First-principles data

Q: What does HISS give for a (10-10) slab of intermetallic ScAl<sub>2</sub> (space group P6<sub>3</sub>/mmc, no. 194) (13.8 Å thick layer)?
A: The workfunction is 3.64 eV.

Q: What does r2SCAN+rVV10 give for a titanium dopant on a tungsten site (TiW) in 2H-tungsten ditelluride (space group P6<sub>3</sub>/mmc, no. 194) (with 12.5% titanium)?
A: The lattice parameter along the a axis is 3.562 Å, the lattice parameter c is 14.14 Å, the mean dopant-site bond length (CN = 6) is 2.758 Å and the relative change in volume per atom is 0.796 %.

Task: estimate the r²SCAN result for InGaTeS<sub>5</sub> (space group P1, no. 1) (remark: doubtful: the cell and its end members may not have kept one structure).
Answer: energy of mixing ΔE<sub>mix</sub> (reference states: In<sub>2</sub>TeS<sub>5</sub> and Ga<sub>2</sub>TeS<sub>5</sub>, both in space group P1) -0.852 meV per atom

Q: What does HSE06+D3 give for a two-dimensional (2D) nanosheet of Hf<sub>2</sub>ZrS<sub>4</sub>Se<sub>2</sub> (space group Cm, no. 8) (2-layer)?
A: The cleaving energy is 0.25 J/m^2.

Q: What does r²SCAN give for SrHfP<sub>2</sub> (strontium hafnium phosphide) (space group R3m, no. 160)?
A: The lattice parameter along the a axis is 3.879 Å, the lattice parameter c is 21.17 Å, the ρ<sub>calc</sub> is 5.925 g/cm^3, the average nearest-neighbour interatomic distance is 2.751 Å and the minimum interatomic distance is 2.658 Å.

Task: estimate the r²SCAN result for rhombohedral AuMn₂N(112̄0) (space group R3̄m) (5.7 Å thin film).
Answer: workfunction 4.37 eV

Q: What does MACE-MPA-0 (machine-learned potential) give for intermetallic FeCo<sub>3</sub>Pd<sub>2</sub> (space group P-3m1, no. 164)?
A: The elastic stiffness constant C<sub>44</sub> is 63.90 GPa, the Poisson's ratio (Voigt–Reuss–Hill average) is 0.320, the speed of sound (longitudinal, polycrystalline) is 5.275 km/s, the shear sound speed (polycrystalline) is 2.717 km/s and the θ<sub>D</sub> from the mean sound velocity is 386.6 K.

Task: estimate the mTASK result for a (010) slab of InAl<sub>3</sub>P<sub>2</sub>As<sub>2</sub> (space group Cm, no. 8) (10.0 Å thick layer).
Answer: ionization potential 5.75 eV

Q: What does LDA give for Pd substituting for Sn in IrSn2 (space group Fm-3m) (1 in 16) (remark: doubtful: it includes the strain energy of another functional's geometry)?
A: The ΔE<sub>sub</sub> is 0.73 eV.

Task: estimate the AM05 result for a (10-10) slab of intermetallic Mg<sub>2</sub>Ga (space group R32, no. 155) (6.2 Å thick layer).
Answer: electronic DOS in a window of about ±0.2 eV centered on the Fermi energy 0.422 states/eV per atom

Q: What does PBEsol+DMFT give for a cobalt dopant on a tin site (CoSn) in rock-salt tin selenide (with 6.25% cobalt)?
A: The largest persistent d-electron local moment in the paramagnet is 1.833 μB and the maximum equal-time d-shell moment is 1.913 μB.

Task: estimate the PBEsol result for a film with its surfaces parallel to the (100) planes of intermetallic Au<sub>3</sub>Sn<sub>4</sub> (slab thickness of about 8 Å, indexed in the ordered cell, Sn atoms nearest the surface replaced with In).
Answer: workfunction 4.16 eV

Measurements on bulk GeI2 (P-3m1) find a band gap of 2.59 eV (optical measurement).
Task: estimate the HSEsol result for a two-dimensional (2D) nanosheet of GeI<sub>2</sub> (germanium diiodide) (space group P6<sub>3</sub>mc, no. 186) (4-layer).
Answer: theoretical direct gap E<sub>g</sub>,dir 2.647 eV and hole effective mass m<sub>h</sub>* harmonically averaged over directions 1.226 m₀

Task: estimate the r²SCAN result for the (10-10) surface of Sc4IrCu2Zn (space group R-3m) (5.3 Å film).
Answer: theoretical E<sub>g</sub> 0.00 eV

As measured, BiSeI (Pnma) has an ionisation energy of 6.3 eV (approximate, BiOI contamination on sample surface).
Task: estimate the r2SCAN+D3(BJ) result for a sheet of BiSeI (space group P21/m) (3 layers).
Answer: ionization potential 6.23 eV

Task: estimate the MACE-MPA-0 (machine-learned potential) result for neutral ruthenium on the aluminum site (RuAl) (next to 2 Co, 4 Rh and 2 Ru) in intermetallic Ru<sub>2</sub>Rh<sub>3</sub>CoAl<sub>6</sub> (space group I4/mmm, no. 139) (24-atom cell, μ<sub>i</sub> = μ<sub>i</sub>(pure element)).
Answer: ΔE<sub>f</sub> 3.09 eV